crystal & space group & case & theory & remark & result & expt. \\
\hline
Sc₂HfPd₃Ge₃(010) surface & Amm2 & 5.8 Å thin film & HSE06 & doubtful: it includes the strain energy of another functional's geometry & specific surface energy 1.83 J m⁻² & - \\
RbUO₃ & Pm-3m & Cs atom occupying a Rb lattice site (Cs_Rb), 1 out of 7 & PBEsol & - & calculated largest E_g near the Fermi energy 2.074 eV; calculated E_gap (HOMO-LUMO) 0.300 eV & - \\
ZrCu2Zn & Fm-3m & - & r2SCAN & - & average volume per atom 14.6 Å³ per atom & volume 14.75 Å³/atom (diffraction) \\
Hf₃Ti₂Sb₃ & P6₃/mcm & neutral Hf antisite on the Ti site (Hf_Ti), 32-atom host supercell & rev-vdW-DF2 & - & near-Fermi-level density of states (DOS, window half-width ≈ 0.4 eV) 0.825 states/eV per atom & - \\
CaPd2Sb & Pnma & (001) surface, 9.1 Å film & PBEsol & - & near-Fermi-level density of states (DOS, window half-width ≈ 0.2 eV) 0.456 states/eV per atom & - \\
NiCo₂Te₄ & I4₁/amd & neutral Ni monovacancy (V_Ni), pure-element reservoirs, 28-atom supercell & MACE-MPA-0 (machine-learned potential) & - & energy of formation 0.36 eV & - \\
B2 MnPd & Pm-3m & Cu substituting for Mn, 1 in 16 & LDA & - & near-Fermi-level density of states (DOS, window half-width ≈ 0.4 eV) 0.688 states/eV per atom; spin polarization around the Fermi energy -3.71 %; total spin magnetic moment of the cell 4.636 μB; maximum site-projected spin moment 3.730 μB & - \\
ZnOsF₆ & P3 & - & SOGGA & - & maximum site-projected spin moment 1.916 μB & - \\
Ca₂Pd₄AlGe₃ & P-4m2 & Pb atom occupying an Al lattice site (Pb_Al), 1 out of 4 & HSE06 & - & near-Fermi-level density of states (DOS, window half-width ≈ 0.4 eV) 0.396 states/eV per atom & - \\
In2Al3GaTe5Se & Cm & - & r2SCAN+D3(BJ) & - & conduction-band effective mass 0.27 mₑ & - \\
V₉W(010) surface & P2₁/m & 8.4 Å thin film & r2SCAN & - & specific surface energy 2.72 J m⁻² & - \\
Hf2Nb2SeS3Te4 & P1 & - & rVV10 & doubtful: the average over energy may be far from the value at the Fermi level itself, and can even change the other way & near-Fermi-level density of states (DOS, window half-width ≈ 0.4 eV) 0.518 states/eV per atom & - \\